According to DFT-PBEsol, Mo (Im-3m) has a c44 of 107.2 GPa, a Poisson's ratio (Voigt–Reuss–Hill average) of 0.305, a longitudinal sound velocity vl (polycrystalline) of 6.593 km/s, an isotropic aggregate VS of 3.490 km/s and a Debye temperature from elastic constants of 467.7 K. Experiment gives it a C44 of 109 GPa (bcc, single crystal, 300 K), a Poisson's ratio of 0.32 (isotropic), a longitudinal speed of sound of 6250 m/s (bcc), a transverse speed of sound of 3505 m/s (293 K) and a Debye temperature of 460 K (calorimetric, natural isotopic composition).

At the CHGNet 0.3.0 (machine-learned potential) level, LiNiO2 (P4/mmm) (at the lattice parameters of LiTiO2) shows a c44 of 43.97 GPa, a Poisson's ratio (Voigt–Reuss–Hill average) of 0.323, a longitudinal sound velocity vl (polycrystalline) of 5.775 km/s, an isotropic aggregate VS of 2.955 km/s and a Debye temperature from elastic constants of 477.0 K.

At the SevenNet-l3i5 (machine-learned potential) level, PtIrCu2 (R3m) shows a c44 of 50.68 GPa, a Poisson's ratio (Voigt–Reuss–Hill average) of 0.355, a longitudinal sound velocity vl (polycrystalline) of 4.535 km/s, an isotropic aggregate VS of 2.148 km/s and a Debye temperature from elastic constants of 299.6 K.

According to PET-MAD-S 1.6+D3(BJ) (machine-learned potential), InN3Sc2 (P-3m1) (at the lattice parameters of YSc2N3) has a c44 of 83.54 GPa, a Poisson's ratio (Voigt–Reuss–Hill average) of 0.217, a longitudinal sound velocity vl (polycrystalline) of 7.339 km/s, an isotropic aggregate VS of 4.412 km/s and a Debye temperature from elastic constants of 630.5 K.

At the PET-OMAD-S (machine-learned potential) level, Al2C3Nb5 (R-3m) shows a c44 of 133.2 GPa.

According to DFT-PBE, W has a c44 of 147.4 GPa, a Poisson's ratio (Voigt–Reuss–Hill average) of 0.286, a longitudinal sound velocity vl (polycrystalline) of 5.173 km/s, an isotropic aggregate VS of 2.831 km/s and a Debye temperature from elastic constants of 372.9 K. Experimentally, W (Im-3m) has a C44 of 160.83 GPa (cubic, single crystal, 297 K), a Poisson's ratio of 0.288 (bcc alpha-W, surface Brillouin spectroscopy), a longitudinal speed of sound of 5410 m/s, or 5.41 km/s (polycrystal, drawn), a transverse speed of sound of 2.89 km/s (polycrystal, 295 K) and a Debye temperature of 383 K (calorimetric, limit T to 0 K).

At the PW91 level, AlIn2Lu (P4/mmm) shows a c44 of 29.74 GPa, a Poisson's ratio (Voigt–Reuss–Hill average) of 0.287, a longitudinal sound velocity vl (polycrystalline) of 3.563 km/s, an isotropic aggregate VS of 1.948 km/s and a Debye temperature from elastic constants of 229.1 K.

According to MACE-MPA-0 (machine-learned potential), Ba2Te4Ti (I4/mmm) has a c44 of 13.17 GPa, a Poisson's ratio (Voigt–Reuss–Hill average) of 0.313, a longitudinal sound velocity vl (polycrystalline) of 3.244 km/s, an isotropic aggregate VS of 1.694 km/s and a Debye temperature from elastic constants of 169.9 K.

According to r2SCAN+rVV10, Ge2O5SnZn (P3m1) has a c44 of 5.05 GPa and a Poisson's ratio (Voigt–Reuss–Hill average) of 0.362.

According to MACE-MPA-0 (machine-learned potential), AgNO3 (R-3c) (remark: doubtful: it relaxed to a cell whose proportions differ from the given one's by over 8%) has a c44 of 4.98 GPa.

At the GFN1-xTB (tight binding) level, InN shows a c44 of 22.84 GPa, a Poisson's ratio (Voigt–Reuss–Hill average) of 0.335, a Vickers hardness predicted by an empirical model of 4.310 GPa, a longitudinal sound velocity vl (polycrystalline) of 4.325 km/s, an isotropic aggregate VS of 2.156 km/s and a Debye temperature from elastic constants of 277.8 K. Experiment gives it a nanoindentation hardness of 8.8 GPa (295 K, nanoindentation on the basal faces) and a Debye temperature of 660 K (wurtzite, calorimetric, calorimetry). Experiment gives InN (P63mc) a C44 of 55 GPa (film, grazing-incidence inelastic x-ray scattering).

According to DFT-PBE, AgAuZn2 (Fm-3m) has a c44 of 51.50 GPa and a Poisson's ratio (Voigt–Reuss–Hill average) of 0.405.

At the MACE-MPA-0 (machine-learned potential) level, CN2SnTi2 (P3m1) shows a c44 of 47.96 GPa.

According to DFT-PBE, PbSrGe2O6 (P4/mmm) (on the lattice of BaSrGe2O6) has a c44 of 126.0 GPa.

At the MACE-MPA-0 (machine-learned potential) level, GaAlBi2 (P3m1) (on the lattice of GaAlSb2) shows a c44 of 10.79 GPa, a Poisson's ratio (Voigt–Reuss–Hill average) of 0.419, a longitudinal sound velocity vl (polycrystalline) of 3.599 km/s, an isotropic aggregate VS of 1.343 km/s and a Debye temperature from elastic constants of 146.3 K.

According to DFT (r2SCAN), Ta (Im-3m) has a c44 of 73.98 GPa, a Poisson's ratio (Voigt–Reuss–Hill average) of 0.356, a longitudinal sound velocity vl (polycrystalline) of 4.155 km/s, an isotropic aggregate VS of 1.964 km/s and a Debye temperature from elastic constants of 250.4 K. When it is measured, the C44 is 82 GPa (bcc), the Poisson's ratio is 0.342 (bcc, 298 K), the longitudinal speed of sound is 4.16 km/s (polycrystal), the transverse speed of sound is 2.09 km/s and the Debye temperature is 240 K (compiled low-temperature limit).